First-principles data

According to GFN1-xTB (tight binding), C3Si (P-4m2) (-2% biaxial strain in the (001) plane) has a theoretical energy band gap of 1.69 eV.

At the HSE06@PBE level, SnSiO4 (P21) shows a theoretical energy band gap of 4.77 eV.

According to DFT (PBEsol), manganese disulfide (Pnnm) (-0.75% axial strain in the [100] direction) has a theoretical energy band gap of 0.00 eV. Measurements on unstrained MnS2 (Pa-3) find a band gap of 2.0 eV (approximate value quoted from Zhou et al.).

According to r2SCANh, SnSi7 (P-43m) has a theoretical energy band gap of 0.81 eV.

At the LAK level, Cr5VC4 (P-3m1) shows a theoretical energy band gap of 0.00 eV.

According to HSE06@PBE, Sn3S2Se4 (C2/m) (56% unlike-species pairs, C2/m ordering) has a theoretical energy band gap of 1.16 eV.

At the DFT (PBE) level, CrPO2S2 (Cmmm) shows a theoretical energy band gap of 0.00 eV.

According to HSE06@PBE, a sheet of GeBiSbSe4 has a theoretical energy band gap of 1.21 eV.

According to WC, zinc-blende boron phosphide (F-43m) (+2.4% biaxial strain parallel to (001), zero out-of-plane strain) has a theoretical energy band gap of 0.92 eV. Experimentally, unstrained BP (adamantine, F-43m) has a band gap of 2.0 eV (300 K).

At the WC level, Mg2ZrSnO6 (P4/mmm) shows a theoretical energy band gap of 0.66 eV.

According to r2SCAN meta-GGA, Ta2Nb3C2N3 (Amm2) (+1% biaxial strain parallel to (001)) has a theoretical energy band gap of 0.00 eV.

According to revPBE, a sheet of Sn2S3Se (remark: doubtful: the cells may differ in a second way, such as a distortion that only some of them made, so their differences needn't come from the stated change) has a theoretical energy band gap of 1.16 eV.

According to DFT (PBE), PbVCSn (P3m1) (under 12 GPa) has a theoretical energy band gap of 0.00 eV.

At the r2SCAN meta-GGA level, tetragonal SrSnO3 (I4/mcm) shows a theoretical energy band gap of 2.55 eV. In the lab, SrSnO3 (perovskite, Pnma) shows an optical gap of 4.06 eV.

At the B3LYP level, trirutile lithium hexafluorotitanate ([100] axis strained by -1.5%, remaining dimensions unchanged) shows a theoretical energy band gap of 6.82 eV.

According to HSEsol, a sheet of PtZrSnSe6 has a theoretical energy band gap of 1.36 eV.